Calculated properties

anatase (TiO2), Ru_Ti, 1 in 10
functional: r²SCAN
net μ_spin per cell: 2 Bohr magnetons
maximum site-projected spin moment: 1.140 Bohr magnetons

Ti2NbRu3 (P4/mmm, tetragonal), Pd_Ru (site 3 of 4), 8.33% Pd
functional: r2SCAN+rVV10
density of states within about 0.4 eV of the Fermi energy: 0.714 states/eV per atom

ZnAs2 (P43212, tetragonal), (001)-oriented surface, 14.5 Å film
functional: HSE
calculated direct gap E_g,dir: 2.192 eV
lab value: bulk ZnAs2 (P21/c): band gap 0.92 eV

Ta3Sn (P4/mmm), Bi substituting for Sn, 1 in 8
functional: HSE
density of states within about 0.4 eV of the Fermi energy: 0.566 states/eV per atom

Ba2CuGe2O7 (P-421m, tetragonal)
functional: GGA-PBEsol
heat of formation: -2.07 eV/atom

D03 Fe3Ge
functional: GGA-PBEsol
maximum site-projected spin moment: 2.567 Bohr magnetons
lab value: Fe3Ge (Pm-3m): ordered moment 2.2 μB (for Fe, magnetization and Mossbauer spectroscopy)

Sr2Ir4ZnSn3 (P-4m2), neutral Ir-on-Sn antisite (4-fold site), 30-atom cell, from the pure elements
functional: rev-vdW-DF2
remark: doubtful: it includes the strain energy of another functional's geometry
formation enthalpy: 0.85 eV

Ti3CrC4 (R-3m)
functional: r²SCAN
cell length a: 3.036 Å
lattice parameter c: 29.39 Å

In3Se2S2 (C2/m, monoclinic), (010)-oriented surface, 3.9 Å film
functional: TASK
calculated energy gap: 0.00 eV

TaNbW6 (Cmmm), neutral C interstitial, 32-atom cell, from the pure elements
functional: r²SCAN
formation enthalpy: 1.05 eV

Mg2Pb2SnS5 (R3m), neutral Mg vacancy (site 1 of 2), 30-atom cell
functional: HISS
calculated maximum bandgap in the neighbourhood of the Fermi energy: 1.190 eV
calculated HOMO-LUMO energy gap ΔE_HL: 0.468 eV

Ag3VSe4 (P-43m, cubic)
functional: DD-PBE0
calculated maximum bandgap in the neighbourhood of the Fermi energy: 1.684 eV
calculated HOMO-LUMO energy gap ΔE_HL: 1.684 eV

NaLi2BiBr6 (R3, rhombohedral), neutral V_Li (site 2 of 2), 40-atom cell, from the pure elements
functional: HSE
remark: doubtful: it includes the strain energy of another functional's geometry
formation enthalpy: 4.45 eV

SrPb3Ti4O12 (Amm2, orthorhombic), Al_Pb (site 1 of 3), 1 in 6
functional: HSE
remark: doubtful: it includes the strain energy of another functional's geometry
substitution energy: -1.40 eV

V3WAl2C2 (P3m1, trigonal), (11-20)-oriented surface, 7.3 Å film
functional: SOGGA
work function: 3.93 eV

Zr2TiSnTe8 (P2/m, monoclinic), As_Te (next to 1 Sn, 1 Ti and 1 Zr), 1 in 16
functional: HSE12s
density of states within about 0.4 eV of the Fermi energy: 0.348 states/eV per atom